{"compound": "RaAgSH", "space_group": "P4/nmm, #129", "method": "r2SCAN", "volume [Å³/atom]": 22}
{"compound": "PbWS2Se2", "space_group": "P-3m1, #164", "method": "vdW-DF3-opt1", "volume [Å³/atom]": 22}
{"compound": "hexagonal C40 TiSi2", "system": "at 4.5 GPa", "method": "PBEsol", "volume [Å³/atom]": 13, "experiment": "TiSi2 (Fddd) at ambient pressure: volume = 14.14 Å³/atom (diffraction)"}
{"compound": "chalcopyrite ZnSnAs2", "system": "+0.75% biaxial strain in the (001) plane", "method": "PET-OMat-S (machine-learned potential)", "volume [Å³/atom]": 27, "experiment": "unstrained ZnSnAs2 (I-42d): volume = 25.04 Å³/atom (diffraction)"}